## Cs<sub>2</sub>PbZnF<sub>6</sub> (Fm-3m, No. 225)
a learned potential, Reuss's bound at 300 K, on a structure that the potential relaxed and DFT didn't results
Reuss bulk modulus at 300 K from a machine-learning interatomic potential: 59.6 GPa

## Ca4Re6O19 (I23)
a learned potential, Reuss's bound at 300 K, on a structure that the potential relaxed and DFT didn't results
Reuss bulk modulus at 300 K from a machine-learning interatomic potential: 123.8 GPa

## α-B2O3 (P3121)
a learned potential, Reuss's bound at 300 K, on a structure that the potential relaxed and DFT didn't results
Reuss bulk modulus at 300 K from a machine-learning interatomic potential: 43.6 GPa
measured: B2O3 (amorphous): bulk modulus 12.1 GPa (293 K)

## BeGaBO<sub>4</sub> (R3, No. 146)
a learned potential, Reuss's bound at 300 K, on a structure that the potential relaxed and DFT didn't results
Reuss bulk modulus at 300 K from a machine-learning interatomic potential: 201.7 GPa

## tantalum disilicide (P6<sub>2</sub>22, No. 180)
a learned potential, Reuss's bound at 300 K, on a structure that the potential relaxed and DFT didn't results
Reuss bulk modulus at 300 K from a machine-learning interatomic potential: 188.1 GPa
measured: bulk modulus 192.5 GPa (295 K, resonant ultrasound spectroscopy)

## HfWCo (Imma, No. 74)
a learned potential, Reuss's bound at 300 K, on a structure that the potential relaxed and DFT didn't results
Reuss bulk modulus at 300 K from a machine-learning interatomic potential: 194.4 GPa

## Ta<sub>3</sub>Ir<sub>2</sub>Si<sub>3</sub> (Cmcm, No. 63)
a learned potential, Reuss's bound at 300 K, on a structure that the potential relaxed and DFT didn't results
Reuss bulk modulus at 300 K from a machine-learning interatomic potential: 240.0 GPa

## TaON (P21/c)
a learned potential, Reuss's bound at 300 K, on a structure that the potential relaxed and DFT didn't results
Reuss bulk modulus at 300 K from a machine-learning interatomic potential: 287.9 GPa

## MgCu<sub>4</sub>Sn (F-43m, No. 216)
a learned potential, Reuss's bound at 300 K, on a structure that the potential relaxed and DFT didn't results
Reuss bulk modulus at 300 K from a machine-learning interatomic potential: 101.3 GPa

## MgCu4Cd2 (R-3)
a learned potential, Reuss's bound at 300 K, on a structure that the potential relaxed and DFT didn't results
Reuss bulk modulus at 300 K from a machine-learning interatomic potential: 83.0 GPa

## Sc<sub>6</sub>Fe<sub>16</sub>Ga<sub>7</sub> (Fm-3m, No. 225)
a learned potential, Reuss's bound at 300 K, on a structure that the potential relaxed and DFT didn't results
Reuss bulk modulus at 300 K from a machine-learning interatomic potential: 105.0 GPa

## CaOs<sub>6</sub>Si<sub>4</sub> (P-6m2, No. 187)
a learned potential, Reuss's bound at 300 K, on a structure that the potential relaxed and DFT didn't results
Reuss bulk modulus at 300 K from a machine-learning interatomic potential: 230.1 GPa

## YMnAsO<sub>6</sub> (P312, No. 149)
a learned potential, Reuss's bound at 300 K, on a structure that the potential relaxed and DFT didn't results
Reuss bulk modulus at 300 K from a machine-learning interatomic potential: 176.7 GPa

## Ba<sub>2</sub>SrMoO<sub>6</sub> (P2<sub>1</sub>/c, No. 14)
a learned potential, Reuss's bound at 300 K, on a structure that the potential relaxed and DFT didn't results
Reuss bulk modulus at 300 K from a machine-learning interatomic potential: 111.8 GPa

## ReIrSi4 (Cmce)
a learned potential, Reuss's bound at 300 K, on a structure that the potential relaxed and DFT didn't results
Reuss bulk modulus at 300 K from a machine-learning interatomic potential: 186.1 GPa

## Cu2O (C2/m)
a learned potential, Reuss's bound at 300 K, on a structure that the potential relaxed and DFT didn't results
Reuss bulk modulus at 300 K from a machine-learning interatomic potential: 89.8 GPa
measured: Cu2O (Pn-3m): bulk modulus 105 GPa